{"formula": "FePd3GaAl3", "sg": "R3m", "xc": "r2SCAN meta-GGA", "volume [Å³ per atom]": 13.8}
{"formula": "Mn₃Fe₃Si₂P", "sg": "P6̄2m", "xc": "r2SCAN meta-GGA", "volume [Å³ per atom]": 11.8}
{"formula": "Cr3BO6", "sg": "Pnma", "xc": "r2SCAN meta-GGA", "volume [Å³ per atom]": 9.2, "expt.": "volume 9.14 Å³/atom (diffraction)"}
{"formula": "Li₂CrNb₂S₆", "sg": "P3̄m1", "xc": "r2SCAN+rVV10", "volume [Å³ per atom]": 16.6}
{"formula": "NbCrSn4", "sg": "F222", "xc": "DFT (PBEsol)", "volume [Å³ per atom]": 20.5}
{"formula": "Ca₃Ti₃Cu₄", "sg": "Amm2", "xc": "r2SCAN meta-GGA", "volume [Å³ per atom]": 21.5}
{"formula": "Cu₂GeO₄", "sg": "P4₂/mcm", "xc": "r2SCAN+U", "volume [Å³ per atom]": 11.7}
{"formula": "C₂₁N", "sg": "P1̄", "xc": "r2SCAN+rVV10", "volume [Å³ per atom]": 8.6}
{"formula": "Cr3IrS6", "sg": "R-3", "xc": "r2SCAN meta-GGA", "volume [Å³ per atom]": 17.1}
{"formula": "FeRuP3", "sg": "Cmc21", "xc": "r2SCAN+rVV10", "volume [Å³ per atom]": 13.8}
{"formula": "La₃Nb₂Ge₂", "sg": "P4/nmm", "xc": "r2SCAN meta-GGA", "volume [Å³ per atom]": 26.4}
{"formula": "SrMnN₂", "sg": "I4̄2d", "xc": "r2SCAN meta-GGA", "volume [Å³ per atom]": 14.1}
{"formula": "CaIn3Ge4", "sg": "I-4m2", "xc": "r2SCAN meta-GGA", "volume [Å³ per atom]": 27.4}
{"formula": "TiSnO₄", "sg": "P4̄2₁m", "xc": "r2SCAN+rVV10", "volume [Å³ per atom]": 11.2}
{"formula": "NiCu₃Au₄", "sg": "P4/mmm", "xc": "r2SCAN meta-GGA", "volume [Å³ per atom]": 14.4}
{"formula": "In2W3N6", "sg": "P63/mcm", "case": "no spin", "xc": "r2SCAN meta-GGA", "volume [Å³ per atom]": 11.4}